crystal & symmetry & case & functional & remark & result & measured \\
\hline
ordered HgSe0.5Te0.5 & C2/m, No. 12 & - & DFT-PBEsol & - & mean distance from the Hg site to its 6 nearest neighbours 2.941 Å & - \\
ordered Ga0.4Al0.6P & I-4m2, No. 119 & pressurized to 6 GPa & hybrid DFT (HSE06) & - & computed band gap 2.16 eV & - \\
M'-lutetium tantalate & P2/c, No. 13 & - & LAK & - & computed smallest direct gap 5.116 eV & - \\
YNi2Si2 & I4/mmm & at 4 GPa & PW91 & - & volume 14.7 Å³ per atom & YNi2Si2 (I4/mmm) at ambient pressure: volume = 14.97 Å³/atom (diffraction) \\
ordered ZrS1.5Se0.5 & - & two-dimensional structure, keeping the Sn2S3Se lattice & DFT-PBEsol & - & hole mass (harmonic mean over directions) 0.214 m_e & - \\
Sc3AlO6 & R3 & - & DFT-PBE & doubtful & hole mass (harmonic mean over directions) 1.329 m_e & - \\
Ge7Sn & P3m1 & - & DFT-PBE & doubtful: it includes the strain energy of another functional's geometry & energy of formation 0.06 eV per atom & - \\
B2 RuTa & - & - & AM05 & - & density of states within about 0.2 eV of the Fermi level 1.561 states/eV per atom; mean Fermi velocity 3.404 10⁵ m/s & - \\